MnCo$_{2}$Ge (space group Fm$\bar{3}$m, #225), +2% biaxial strain in the (111) plane by LDA → mean density of states in a window of roughly ±0.2 eV centred on E$_{F}$ 0.339 states/eV per atom, average electron speed at the Fermi level 4.896 10⁵ m/s, spin polarization near the Fermi level 88.46 %, largest local magnetic moment (spin contribution) 3.272 μ_B; vs observed: unstrained MnCo2Ge (Fm-3m): ordered moment 3.25 μB (for Mn, XMCD)
CaLa$_{2}$CoBi (space group Imma, #74), +1% biaxial strain in the (001) plane, other dimensions held by r2SCAN → mean density of states in a window of roughly ±0.2 eV centred on E$_{F}$ 0.633 states/eV per atom, E$_{strain}$ 2.059 meV atom⁻¹, average in-plane normal stress (+ tensile, − compressive) 1.116 GPa
NbC (space group F-43m) by PBEsol → mean density of states in a window of roughly ±0.2 eV centred on E$_{F}$ 0.493 states/eV per atom, average electron speed at the Fermi level 5.429 10⁵ m/s, Voigt–Reuss–Hill shear modulus 67.51 GPa, VRH Young's modulus 183.7 GPa, ΔE relative to the B1 phase 668.0 meV atom⁻¹, isotropic Poisson ratio (VRH) 0.360; vs observed: NbC (Fm-3m): Young's modulus 580 GPa, Poisson's ratio 0.22 (298 K); NbC (cubic, Fm-3m): shear modulus 200 GPa (293 K)
Nb6WPd (space group I4/mmm) by HISS → mean density of states in a window of roughly ±0.2 eV centred on E$_{F}$ 0.537 states/eV per atom, Voigt–Reuss–Hill shear modulus 72.82 GPa, VRH Young's modulus 196.2 GPa, C$_{11}$ 321.3 GPa, C$_{12}$ 171.6 GPa, C$_{13}$ 163.2 GPa
LaZnGa2Al4 (space group P4/mmm) by TM (remark: doubtful) → mean density of states in a window of roughly ±0.2 eV centred on E$_{F}$ 0.336 states/eV per atom
In$_{3}$BN$_{2}$P$_{2}$ (space group P3m1, #156), at 1.5 GPa by PBEsol → mean density of states in a window of roughly ±0.2 eV centred on E$_{F}$ 0.111 states/eV per atom
Al$_{4}$N$_{2}$PSb (space group Amm2, #38) by WC → mean density of states in a window of roughly ±0.2 eV centred on E$_{F}$ 0.275 states/eV per atom
FeIr$_{4}$Al$_{3}$ (space group P4/mmm, #123) by PBEsol → mean density of states in a window of roughly ±0.2 eV centred on E$_{F}$ 0.653 states/eV per atom, spin polarization near the Fermi level -73.05 %, Voigt–Reuss–Hill shear modulus 116.5 GPa, VRH Young's modulus 302.6 GPa, C$_{11}$ 419.0 GPa, C$_{12}$ 135.1 GPa
CrMoPt$_{6}$ (space group P$\bar{6}$m2, #187) by HSE06 → mean density of states in a window of roughly ±0.2 eV centred on E$_{F}$ 0.667 states/eV per atom, spin polarization near the Fermi level 13.77 %, largest local magnetic moment (spin contribution) 3.529 μ_B
RuO2 (space group P42/mnm) by PBEsol → mean density of states in a window of roughly ±0.2 eV centred on E$_{F}$ 0.586 states/eV per atom, Voigt–Reuss–Hill shear modulus 97.32 GPa, VRH Young's modulus 262.2 GPa, C$_{11}$ 314.6 GPa, C$_{12}$ 271.1 GPa, C$_{13}$ 217.2 GPa
ZnSnAs2 (space group Cm) by MS-B86bl → mean density of states in a window of roughly ±0.2 eV centred on E$_{F}$ 0.049 states/eV per atom
CoPd4Ga5 (space group P4/mmm) by PBEsol → mean density of states in a window of roughly ±0.2 eV centred on E$_{F}$ 0.419 states/eV per atom, spin polarization near the Fermi level -1.68 %, largest local magnetic moment (spin contribution) 0.650 μ_B